Calculated properties

compound  symmetry  system  observed  theory  remark  result
NaNCO  R3m  -  -  DFT (LDA)  -  computed widest gap near the Fermi level 4.163 eV; computed gap between filled and empty levels 4.163 eV
KICl2  R-3m  point defect Br_I, site fraction 1/7  -  DFT (PBEsol)  -  computed widest gap near the Fermi level 2.035 eV; computed gap between filled and empty levels 2.035 eV
BaCuPS4  I-4  -  -  DD-r2SCANH  -  computed widest gap near the Fermi level 3.721 eV; computed gap between filled and empty levels 3.721 eV
MgC2  P42/mnm  Re substituting for Mg, 1 in 16  -  rev-vdW-DF2  doubtful  computed widest gap near the Fermi level 0.908 eV
SrSnS2 (strontium tin sulfide)  Pmn2_1  neutral point defect Vac_S (next to 5 Sn and 1 Sr), 32-atom simulation cell  -  N12  -  computed widest gap near the Fermi level 0.358 eV; computed gap between filled and empty levels 0.358 eV
Ag2SeO3  P21/c  Ga substituting for Se, 1 in 8  undoped Ag2SeO3 (P21/c): band gap 3.72 eV (powder, diffuse reflectance)  hybrid DFT (HSE06)  -  computed widest gap near the Fermi level 1.533 eV; computed gap between filled and empty levels 1.359 eV; net spin moment of the cell 1 μB; largest spin moment on one atom 0.379 μB
Mg4Zn4S7Se  Pm  neutral point defect Vac_S (site 6 of 7), 32-atom simulation cell  -  DFT (PBEsol)  -  computed widest gap near the Fermi level 1.722 eV; computed gap between filled and empty levels 1.722 eV
HfGeO4  I41/a  Pt substituting for Hf, 1 in 4  -  RS-DDH  -  computed widest gap near the Fermi level 4.144 eV; computed gap between filled and empty levels 4.144 eV